{"formula": "ZrTaCSi", "sg": "R3m", "xc": "MACE-MPA-0 (machine-learned potential)", "elastic constant C44 [GPa]": 44.55, "Poisson's ratio (Hill average)": 0.332, "longitudinal speed of sound in a polycrystal [km/s]": 4.761, "transverse speed of sound in a polycrystal [km/s]": 2.387, "elastic Debye temperature [K]": 323.0}
{"formula": "Al5CuMoTa", "sg": "P4/mmm", "case": "-3% isotropic strain within the (001) plane", "xc": "rSCAN", "calculated band gap [eV]": 0.00}
{"formula": "B-α cesium tin iodide", "case": "+1.6% strain applied along the [001] axis", "xc": "r2SCAN meta-GGA", "volume [Å³ per atom]": 49.3, "observed": "unstrained CsSnI3 (Pnma): volume = 43.59 Å³/atom (300 K, diffraction)"}
{"formula": "L10 NiPd", "sg": "P4/mmm", "case": "P4/mmm order with 67% unlike pairs", "xc": "DFT (PBE)", "net moment [μB per atom]": 0.52}
{"formula": "Co6PtMn", "sg": "P4/mmm", "case": "applied [001]–[100] shear of +3.38%", "xc": "DFT (PBEsol)", "remark": "not the ground state", "largest spin moment on one atom [μB]": 2.341, "shear stress [GPa]": 4.791}
{"formula": "ordered In0.4Ga0.6As", "sg": "C2", "xc": "PBE+D3", "volume [Å³ per atom]": 25.9}
{"formula": "ordered Sr0.5Ca0.5TiO3", "sg": "Cmcm", "case": "+2% (001) biaxial strain, out-of-plane dimension fixed", "xc": "DFT (PBEsol)", "remark": "doubtful: differences from other cells or methods may come from unequal k-meshes, smearings or other settings", "mean electron mass [electron masses]": 0.68}
{"formula": "tantalum nitride", "sg": "P63mc", "xc": "r²SCAN+rVV10", "calculated band gap [eV]": 0.00, "observed": "TaN (ε, hexagonal, P-62m): band gap = 0 eV (a metal, no gap)"}
{"formula": "SrMgO2", "sg": "R-3m", "xc": "rigid-ion Morse (force field)", "elastic constant C44 [GPa]": 67.02, "Poisson's ratio (Hill average)": 0.315, "longitudinal speed of sound in a polycrystal [km/s]": 6.005, "transverse speed of sound in a polycrystal [km/s]": 3.122, "elastic Debye temperature [K]": 442.9}
{"formula": "zirconium disulfide", "sg": "Pca21", "case": "-1.5% strain applied along the [100] axis", "xc": "DFT (PBEsol)", "lattice constant a [Å]": 6.280, "lattice constant b [Å]": 6.049, "lattice constant c [Å]": 6.114, "density [g/cm³]": 4.442, "mean distance to the nearest neighbour [Å]": 2.506, "shortest distance from Zr to its first shell of neighbours [Å]": 2.455, "observed": "unstrained ZrS2 (hexagonal, P-3m1): density = 3.82 g/cm³ (298 K)"}
{"formula": "ordered Ta0.25Nb0.75C", "sg": "Cmmm", "xc": "RPBE", "remark": "doubtful: it includes the strain energy of another functional's geometry", "energy of formation [eV per atom]": -0.64}
{"formula": "B1 zinc oxide", "xc": "DFT-LDA", "volume [Å³ per atom]": 9.4, "observed": "ZnO (P63mc): volume = 11.90 Å³/atom (293 K, diffraction)"}
{"formula": "Au2Si", "sg": "P63/mmc", "xc": "DFT-LDA", "density of states within about 0.2 eV of the Fermi level [states/eV per atom]": 0.265}
{"formula": "GeTiO4", "sg": "Cmmm", "xc": "SCAN", "energy of formation [eV per atom]": -2.62}
{"formula": "InGa5As6", "sg": "P3m1", "xc": "GFN1-xTB (tight binding)", "elastic constant C44 [GPa]": 22.83}
{"formula": "In2GaAl3P6", "sg": "P3m1", "xc": "DFT (PBE)", "energy of formation [eV per atom]": -0.44}
{"formula": "TiSiC2", "sg": "P3m1", "case": "+1% strain applied along the [0001] axis", "xc": "PET-MAD-S 1.6 (machine-learned potential)", "lowest optical phonon at the zone centre (negative if imaginary) [cm⁻¹]": 231.5}
{"formula": "ordered BaZr0.5Ti0.5O3", "sg": "P4/mmm", "case": "-2% strain applied along the [110] axis", "xc": "DFT (PBEsol)", "volume [Å³ per atom]": 13.4}
{"formula": "MnLaSi2", "sg": "Cmcm", "case": "+1% isotropic strain within the (010) plane", "xc": "DFT (PBE)", "density of states within about 0.2 eV of the Fermi level [states/eV per atom]": 0.378, "spin polarisation near the Fermi level [%]": -24.11, "largest spin moment on one atom [μB]": 2.131, "observed": "unstrained MnLaSi2 (Cmcm): ordered moment = 2.07 μB (for Mn, 2 K, neutron powder diffraction)"}
{"formula": "TaNbC2", "sg": "P4/mmm", "case": "+1.5% biaxial strain in the (110) plane", "xc": "TPSS", "density of states within about 0.2 eV of the Fermi level [states/eV per atom]": 0.335, "mean Fermi velocity [10⁵ m/s]": 8.594}
{"formula": "ZrCdO2Se", "sg": "P4/mmm", "xc": "DFT (PBE)", "remark": "doubtful: it includes the strain energy of another functional's geometry", "energy of formation [eV per atom]": -1.79}
{"formula": "GaLiF4", "sg": "R-3m", "xc": "PET-MAD-S 1.6+D3(BJ) (machine-learned potential)", "energy of formation [eV per atom]": -2.84}
{"formula": "C2Si", "sg": "P3m1", "case": "-1.2% isotropic strain within the (0001) plane", "xc": "CHGNet 0.3.0 (machine-learned potential)", "volume [Å³ per atom]": 8.5}
{"formula": "Mo4ZrRuN6", "sg": "P3m1", "xc": "WC", "density of states within about 0.4 eV of the Fermi level [states/eV per atom]": 0.550}
{"formula": "ordered Sr0.5Ca0.5SnO3", "sg": "P4/mmm", "xc": "SevenNet-l3i5+D3(BJ) (machine-learned potential)", "energy of formation [eV per atom]": -2.24}
{"formula": "Zr2CoNiIn", "sg": "Cmmm", "case": "+0.75% biaxial strain in the (001) plane", "xc": "DFT (PBEsol)", "calculated band gap [eV]": 0.00}
{"formula": "hexagonal barium titanate", "sg": "P63/mmc", "xc": "PET-MAD-S 1.6 (machine-learned potential)", "lowest optical phonon at the zone centre (negative if imaginary) [cm⁻¹]": -127.9}
{"formula": "ordered Cd0.125Zn0.875Te", "sg": "R3m", "xc": "DFT (PBE)", "energy of formation [eV per atom]": -0.45}
{"formula": "ordered CdTe0.5Se0.5", "sg": "P-4m2", "case": "-1.5% isotropic strain within the (001) plane", "xc": "bond-order (force field)", "remark": "without LO-TO splitting", "top optical phonon [cm⁻¹]": 222}
{"formula": "TiMo", "sg": "Cmmm", "xc": "rSCAN", "density of states within about 0.2 eV of the Fermi level [states/eV per atom]": 1.126, "mean Fermi velocity [10⁵ m/s]": 4.536}
{"formula": "NiAs-type molybdenum mononitride", "case": "+2.25% strain applied along the [0001] axis", "xc": "r2SCAN meta-GGA", "density of states within about 0.2 eV of the Fermi level [states/eV per atom]": 0.469, "mean Fermi velocity [10⁵ m/s]": 7.243}
{"formula": "NbMo3N4", "sg": "C2/m", "xc": "PET-MAD-S 1.6 (machine-learned potential)", "bulk modulus [GPa]": 286}